First-principles data

crystal; space group; observed; method; BR (300 K, r2SCAN) [GPa]
B3O3N; R32; -; r2SCAN, Reuss's bound at 300 K; 33.1
CaMg2; Fd-3m; CaMg2 (P63/mmc): bulk modulus = 31.5 GPa (single crystal, Hill average of measured single-crystal elastic constants); r2SCAN, Reuss's bound at 300 K; 29.7
Mg4N12P6Te; I-43m; -; r2SCAN, Reuss's bound at 300 K; 149.4
PaMnC2 (protactinium manganese carbide); P4/nmm; -; r2SCAN, Reuss's bound at 300 K; 214.5
SrZrO3; Pnma; bulk modulus = 157 GPa (powder, quoted from McKnight et al. and Knight and Bull); r2SCAN, Reuss's bound at 300 K; 154.0
zircon-type BO4Ta; -; -; r2SCAN, Reuss's bound at 300 K; 284.4
wurtzite ZnO; P63mc; bulk modulus = 136 GPa (wurtzite (B4), powder, 300 K, high-pressure XRD); r2SCAN, Reuss's bound at 300 K; 145.7
LaNi12; I4/mmm; -; r2SCAN, Reuss's bound at 300 K; 152.6
Cu6Mn13Al5Te24 (copper manganese aluminum telluride); C222; -; r2SCAN+rVV10, Reuss's bound at 300 K; 47.6
LiCa3Al6O12 (lithium calcium aluminum oxide); Cmm2; -; r2SCAN, Reuss's bound at 300 K; 44.1
face-centered cubic Al; -; bulk modulus = 72 GPa (fcc, isothermal); r2SCAN, Reuss's bound at 300 K; 85.9
CuBe3AlO5 (copper beryllium aluminum oxide); R3m; -; r2SCAN, Reuss's bound at 300 K; 199.0